| crystal | space group | system | theory | result | experiment |
|---|---|---|---|---|---|
| Ti2V4O9 | P-3c1, #165 | - | DFT (r2SCAN) | largest atomic moment 1.67 μB; magnetisation 0.00 T; lead of parallel spins over the best other order -112 meV per magnetic atom | - |
| V6CoRh(321) | Pm-3, #200 | - | DFT (r2SCAN) | work function 4.05 eV | - |
| Mg2Pt5Ge | Pbam, #55 | - | DFT (r2SCAN) | formation energy -0.74 eV per atom | - |
| Na4AgCl5 | I4/m, #87 | - | r2SCAN+rVV10 | bulk modulus 33 GPa | - |
| Sr3CaO4 | Pm-3m | - | DFT (r2SCAN) | electronic permittivity by r2SCAN 3.53 | - |
| ordered Hf0.5Ti0.5O2(001) | P-1, #2 | - | DFT (r2SCAN) | ionization energy 8.07 eV | - |
| CuCd2GaS4 | I-4 | - | DFT (r2SCAN) | density 4.65 g/cm³; energy above competing phases 13 meV/atom; cohesive energy 3.33 eV/atom | - |
| Te7O6F30 | R-3, #148 | tin substitutional on tellurium | the study of a defect (r2SCAN+rVV10, along one configuration coordinate) | defect's Huang-Rhys factor 23.8 | - |
| Ni7VO16 | P-3m1, #164 | - | r2SCAN+U+rVV10 | bulk modulus 82 GPa | - |
| 2H-AgInO2 | P63/mmc | - | r2SCAN+rVV10 | volume 14.6 Å³ per atom | AgInO2 (R-3m): volume 14.63 Å³/atom (diffraction) |
| ErSeBr | Pmmn | - | optB86b-vdW | density 6.06 g/cm³; energy above competing phases -3 meV/atom | - |
| La2MgSnO6 | P21/c | - | r2SCAN, averaged at 300 K, over all directions | mean hole mass 1.89 mₑ | - |